Simulation summary

Q: What does optB88-vdW give for the (101) surface of Zr2Ir (I4/mcm) (10.6 Å film)?
A: The work function is 3.37 eV.

Q: What does PBE give for a slab model of the (010) surface of AuCuSn₂ (about 11 Å thick ({0001} on the underlying hexagonal axes), with Si for the outermost Sn)?
A: The work function is 4.70 eV.

Task: estimate the PBEsol result for CsZr₂As₂(1 0 0) surface (#139) (9.1 Å film).
Answer: work function 3.45 eV

Task: estimate the PBEsol+D3(BJ) result for the (010) surface of Na6ZnGe2 (C2/m) (10.4 Å film) (remark: doubtful).
Answer: work function 3.13 eV

Experiment gives C (monolayer graphene, P63/mmc) a work function of 4.62 eV (monolayer, photoemission low kinetic energy cutoff).
Q: What does rev-vdW-DF2 give for a two-dimensional crystal of graphite (C) (#194) (3 layers)?
A: The work function is 4.46 eV.

Task: estimate the PBE result for the (001) surface of MnNi2Ge2 (Cmcm) (5.0 Å film).
Answer: work function 4.89 eV

Task: estimate the PBE result for the (10-10) surface of MnZnTe2 (P-3m1) (10.7 Å film).
Answer: work function 4.81 eV

Task: estimate the PBEsol result for Li₂CuO₂(0 1 0) surface (#71) (7.4 Å film).
Answer: work function 3.20 eV

Q: What does PBEsol give for the (010) surface of VGeSn (Fdd2) (9.0 Å film)?
A: The work function is 4.34 eV.

Task: estimate the r2SCAN result for the (110) surface of Ru2FeSi (Fm-3m) (4.2 Å film) (remark: doubtful).
Answer: work function 4.67 eV

Task: estimate the PBE result for a (010) film of CoCuSi2 (about 11 Å thick (on the ordered crystal's own axes), with Ag for the outermost Cu).
Answer: work function 3.66 eV

Q: What does LDA give for a two-dimensional crystal of Zn₂NCl (#156) (3 layers) (remark: doubtful)?
A: The work function is 3.78 eV.

Task: estimate the PBEsol result for PdNi(0 0 1) surface (#12) (17.3 Å film).
Answer: work function 5.00 eV

Measurements on NiO (Fm-3m) find a work function of 4.87 eV (Richardson constant A = 9.1e-2 A/cm2/K2, thermionic emission).
Task: estimate the PBE result for the (001) surface of NiO (Fm-3m) (8.4 Å film) (remark: not the ground state).
Answer: work function 4.40 eV

Q: What does PBE give for Hf₂RuNi(1 1 0) surface (#225) (11.4 Å film)?
A: The work function is 4.04 eV.

Task: estimate the PBEsol result for a slab model of the (0001) surface of Ti (about 12 Å thick).
Answer: work function 3.38 eV

In the lab, Ti2O3 (R-3c) shows a work function of 3.9 eV (single crystal, (10-12) face, UHV cleaved).
Task: estimate the PBE result for corundum-type Ti₂O₃(101̄1) surface (8.3 Å film).
Answer: work function 3.35 eV

Task: estimate the PBEsol result for LaRu₂P₂(1 0 1) surface (#139) (11.4 Å film).
Answer: work function 4.68 eV

Q: What does PBEsol give for PtNiGe(1 0 0) surface (#59) (7.0 Å film)?
A: The work function is 4.87 eV.

Task: estimate the r2SCAN result for the (11-20) surface of ScAuSi (P-6m2) (8.4 Å film).
Answer: work function 4.29 eV

When WN (phase not stated) is measured, the work function is 5 eV (capacitor top electrode material).
Q: What does PBEsol give for δ-WN(112̄0) surface (#187) (5.7 Å film)?
A: The work function is 4.54 eV.

Q: What does PBE+D3(BJ) give for Mg₃Bi(1 1 1) surface (#221) (15.8 Å film)?
A: The work function is 3.97 eV.

Task: estimate the PBE result for a (010) film of Ga (about 12 Å thick, with Hg for the outermost Ga).
Answer: work function 4.38 eV

Task: estimate the r2SCAN result for WGe₂(1 0 0) surface (#139) (5.0 Å film).
Answer: work function 4.82 eV

Q: What does PBE give for AgNiCuAl(1 1 0) surface (#99) (6.2 Å film)?
A: The work function is 4.37 eV.

Q: What does PBE give for ordered Ga₀.₂Al₀.₈Sb(1 0 0) surface (#44) (6.5 Å film) (remark: doubtful)?
A: The work function is 4.67 eV.

Task: estimate the r2SCAN+D3(BJ) result for anti-CdI2-type Ag₂F(101̄0) surface (10.2 Å film).
Answer: work function 4.96 eV

Task: estimate the PBE result for RhCo(112̄0) surface (#166) (5.2 Å film).
Answer: work function 4.17 eV

Q: What does r2SCAN+rVV10 give for orthorhombic PdS₂(0 1 0) surface (#61) (11.2 Å film) (remark: doubtful)?
A: The work function is 4.92 eV.

Task: estimate the r2SCAN result for ordered Sc₀.₆In₀.₄N(1 0 0) surface (#12) (13.8 Å film).
Answer: work function 5.18 eV

Q: What does r2SCAN+D3(BJ) give for a two-dimensional crystal of YBr (#164) (3 layers)?
A: The work function is 4.51 eV.

Task: estimate the PBE result for the (11-20) surface of InAuNiSn (P3m1) (8.3 Å film).
Answer: work function 4.42 eV